Calculated properties

Rb₄Se₃S (P3m1, #156) by MACE-MPA-0 (machine-learned potential) → bulk elastic modulus 15 GPa
NbGa (Cmcm) by DFT (PBEsol) → bulk elastic modulus 171 GPa
ScY₂AgC (P4/mmm, #123) by DFT (PBEsol) → bulk elastic modulus 87 GPa
Ga₃NiPt₂Y₃ (P-62m, #189) by DFT (PBEsol) → bulk elastic modulus 115 GPa
Zn₂CdMgSe₄ (Pmm2, #25) by DFT (PBEsol) → bulk elastic modulus 57 GPa
AgLaCdCa (P4mm, #99) by DFT (PBEsol) → bulk elastic modulus 44 GPa
In₆PAs₅ (P3m1, #156) by DFT (PBEsol) → bulk elastic modulus 57 GPa
Rb2LaBiTe2S2 (P2/m) by DFT (PBEsol) → bulk elastic modulus 31 GPa
Zr4V4SnGe3 (I4mm) by DFT (PBEsol) → bulk elastic modulus 153 GPa
zircon-type ScVO4 (I41/amd) by DFT (PBEsol) → bulk elastic modulus 161 GPa; vs measured: bulk modulus 178 GPa (zircon, 300 K, high-pressure powder XRD)
SnNi₄Lu (Cmmm, #65) by hybrid DFT (HSE06) → bulk elastic modulus 143 GPa
InAl₃Ta₂ (Fmmm, #69) by DFT (PBEsol) → bulk elastic modulus 98 GPa
HfLi₂P₂ (P-3m1, #164) by hybrid DFT (HSE06) → bulk elastic modulus 72 GPa
Cs4SeTe (P4/mmm) by PET-MAD-S 1.6 (machine-learned potential) → bulk elastic modulus 12 GPa
HgSnSe₂ (P6₃mc, #186) by rVV10 → bulk elastic modulus 30 GPa
CuNO₃ (copper(I) nitrate) (R-3c, #167) by DFT (PBEsol) → bulk elastic modulus 86 GPa